Simulation summary

hexagonal FeInO3 (P63/mmc) / r2SCAN+U / atomic volume 11.8 Å³/atom [measured: volume 11.67 Å³/atom (296 K, diffraction)]
Al3AsSe3 (Amm2) / r2SCAN+rVV10 / atomic volume 24.1 Å³/atom
Lu$_{2}$CdZn (Fm$\bar{3}$m) / DFT-r2SCAN / atomic volume 22.5 Å³/atom
Ta$_{2}$N$_{3}$ (P$\bar{4}$m2) / DFT-r2SCAN / atomic volume 10.2 Å³/atom